Computed values

* InScO3 [P63/mmc]: SevenNet-0 (machine-learned potential) volume per atom 13.2 A^3/atom
* rock-salt ScN [Fm-3m]: r²SCAN volume per atom 11.5 A^3/atom [observed: volume 11.39 Å³/atom (diffraction)]
* In$_{2}$NSb [P3m1]: DFT-LDA volume per atom 22.9 A^3/atom
* Pd$_{4}$SiGe$_{3}$ [P2$_{1}$/m]: r²SCAN volume per atom 15.8 A^3/atom
* Nb$_{2}$Cr$_{2}$CN [P4mm], -4.5% uniaxial strain along [100]: GGA-PBEsol volume per atom 10.9 A^3/atom
* LaOCl [P4/nmm]: GGA-PBEsol volume per atom 18.9 A^3/atom [observed: volume 19.46 Å³/atom (diffraction)]
* Sr$_{2}$Tl$_{2}$NP [Pmmm], at 2 GPa: GGA-PBEsol volume per atom 25.9 A^3/atom
* YScAlN$_{3}$ [I4mm], at 12 GPa: GGA-PBE volume per atom 11.3 A^3/atom
* CdZn2Te3 [C2221], +1.5% biaxial strain in the (100) plane: GGA-PBE volume per atom 32.0 A^3/atom
* Ga$_{2}$AlN$_{2}$Sb [P3m1]: GGA-PBEsol volume per atom 15.7 A^3/atom
* TiNbS$_{3}$Te [P3m1]: PBE+D3(BJ) volume per atom 20.0 A^3/atom
* HgCd$_{2}$S$_{3}$ [P6$_{3}$mc]: RPBE volume per atom 26.8 A^3/atom